Crystal & Space group & experimental value & Theory & Longitudinal velocity of sound [km/s] & Transverse sound velocity [km/s] & Debye temperature [K] \\
\hline
HfRh$_3$ intermetallic & No. 221 & Debye temperature 400 K (calorimetric, annealed 3 h at 1700 C) & revPBE & 5.24 & 2.92 & 384 \\
KOs2O6 & Fd-3m & Debye temperature 280 K (β-pyrochlore) & revPBE & 6.03 & 3.53 & 472 \\
lithium tin arsenide LiSn$_2$As$_2$ & No. 166 & - & optB88-vdW & 3.32 & 1.81 & 201 \\
wurtzite indium nitride & - & Debye temperature 660 K (calorimetric, fit over narrow temperature range, heat capacity Debye fit) & r²SCAN+rVV10 & 5.61 & 2.83 & 379 \\
Pt & Fm-3m & longitudinal speed of sound 4.08 km/s (polycrystal), transverse speed of sound 1730 m/s (293 K), Debye temperature 225 K (average value) & rev-vdW-DF2 & 4.00 & 1.61 & 218 \\
antifluorite magnesium plumbide & - & Debye temperature 244 K (300 K) & r²SCAN+rVV10 & 4.04 & 2.49 & 275 \\
C15b ZrNi$_5$ & - & Debye temperature 485 K (AuBe5 type) & revPBE & 5.83 & 3.16 & 449 \\
B2 thallium bromide & - & longitudinal speed of sound 2.142 km/s (CsCl type, single crystal, 298 K, Hill average of single-crystal constants, ultrasonic pulse), transverse speed of sound 1.096 km/s (CsCl type, single crystal, 298 K, Hill average of single-crystal constants, ultrasonic pulse), Debye temperature 114 K (from elastic constants) & SCAN & 2.32 & 1.19 & 125 \\
spinel CuRh$_2$S$_4$ & - & - & vdW-DF2 & 5.02 & 2.47 & 310 \\
rock-salt sodium iodide & - & longitudinal speed of sound 2.72 km/s (298 K), transverse speed of sound 1.518 km/s (NaCl structure, polycrystal, derived from elastic constants and density, VRH average), Debye temperature 164 K (calorimetric, near 0 K, from T^3 law) & OFR2 & 2.86 & 1.62 & 166 \\
Ti3SiC2 & P63/mmc & longitudinal speed of sound 9000 m/s, or 9 km/s, transverse speed of sound 5570 m/s (312 MAX phase), Debye temperature 663 K (312 MAX phase, calorimetric) & AM05 & 9.30 & 5.72 & 827 \\
chalcopyrite cadmium tin phosphide & No. 122 & Debye temperature 264 K (chalcopyrite) & optB88-vdW & 4.52 & 2.44 & 271 \\